First-principles data

Mg$_8$Ge$_7$SiAs$_{12}$P$_4$ (space group P1)
functional: r2SCANh
computed band gap: 2.02 eV

Fe$_7$Ni$_5$ intermetallic (space group Cmmm), Al$_{i}$
functional: r²SCAN
Al-induced change in net cell magnetic moment (one atom added): -0.81 Bohr magnetons

thorium rhodium boride (ThRh$_3$B) (space group Pm$\bar{3}$m)
functional: r²SCAN
ρ: 11.92 g/cm^3
signed distance to the hull of all other phases (positive above): -30 meV per atom
cohesion energy: 6.62 eV atom⁻¹
N(E$_F$): 0.08 per eV per atom

Cu2BeGeTe4 (space group I-4), (100) surface
functional: r2SCAN+rVV10
surface formation energy: 0.75 J m⁻²

ordered Mg$_{0.5}$Cd$_{0.5}$Te (space group P$\bar{4}$m2), Na$_{i}$
functional: r2SCAN+rVV10
remark: may include the filling of a band
binding energy of an extra sodium atom to the host lattice: -0.57 eV
voltage on addition of one Na atom: -0.57 V

yttrium iridium oxide (Y$_5$Ir$_2$O$_{12}$) (space group C2/m)
functional: r2SCAN+rVV10
elongation of the equilibrium crystal habit: 1.14
flatness of the Wulff polyhedron: 1.18
percentage of total facet area from the dominant form in the equilibrium morphology: 41 %
area-averaged γ of the equilibrium crystal shape (ECS): 1.45 J m⁻²
formation energy of a 5-nanometer particle: -2.765 eV atom⁻¹
equilibrium crystal shape (ECS) sphericity Ψ: 0.914

ZrRh$_2$Cu intermetallic (space group P4/mmm)
functional: r2SCAN+rVV10
average energy of a set of vacancies: 2.20 eV

ordered Cd$_{0.2}$Zn$_{0.8}$Se (space group I$\bar{4}$m2)
functional: HSE06+D3
computed band gap: 2.22 eV
measured: Cd0.2Zn0.8Se (alloy, zincblende, F-43m): band gap = 2.37 eV (film, 300 K, spectroscopic ellipsometry)